{"formula": "AlNaSi", "sg": "No. 129", "xc": "LDA+SOC", "density of states within about 0.2 eV of the Fermi level [states/eV per atom]": 0.142}
{"formula": "TaWN2", "sg": "Imm2", "xc": "SevenNet-0 (machine-learned potential)", "energy of formation [eV/atom]": -0.55}
{"formula": "c-boron arsenide", "case": "external pressure of 3 GPa", "xc": "PBE0@PBE", "calculated band gap [eV]": 2.43, "measured": "BAs (cubic (zinc blende), F-43m) at ambient pressure: band gap = 1.82 eV (single crystal, 300 K, UV-visible absorption)"}
{"formula": "ordered Rb0.25Na0.75Br", "sg": "No. 221", "xc": "PBE+D4", "mean electron mass [m_e]": 0.35}
{"formula": "lithium hexafluorotantalate (LiTaF6)", "sg": "No. 148", "xc": "PBEsol", "shear modulus (Hill average) [GPa]": 8.03, "Young's modulus (Hill average) [GPa]": 15.18, "elastic constant C11 [GPa]": 20.20, "elastic constant C12 [GPa]": -15.21, "elastic constant C13 [GPa]": 1.97}
{"formula": "AlBPSb", "sg": "No. 156", "xc": "PET-OMAD-S (machine-learned potential)", "energy of formation [eV/atom]": -0.07}
{"formula": "L12 ScGa3", "sg": "Pm-3m", "xc": "PBEsol", "phonon-limited resistivity at 300 K [μΩ cm]": 12.3}
{"formula": "rock-salt barium oxide", "sg": "No. 225", "xc": "LDA", "volume [Å³/atom]": 20.3}
{"formula": "ordered Sn0.25Si0.75", "sg": "No. 156", "case": "-1.6% (0001) biaxial strain", "xc": "PBEsol", "bulk modulus [GPa]": 82}
{"formula": "AlB2-type tantalum diboride", "sg": "No. 191", "xc": "PET-OMAD-S (machine-learned potential)", "remark": "without LO-TO splitting", "top optical phonon [cm-1]": 777}
{"formula": "delta-titanium hydride", "sg": "No. 225", "case": "external pressure of 3 GPa", "xc": "PBEsol", "lowest optical phonon at the zone centre (negative if imaginary) [cm⁻¹]": 1192}
{"formula": "silver (Ag)", "case": "under biaxial strain of -3% in the (001) plane, other dimensions fixed", "xc": "WC", "resistivity times mean free path, ρλ (in the basal plane) [10⁻¹⁶ Ω m²]": 8.179, "resistivity times mean free path, ρλ (along c) [10⁻¹⁶ Ω m²]": 8.135, "energy relative to the unstrained cell [meV/atom]": 25.28, "mean in-plane stress, positive in tension [GPa]": -8.703}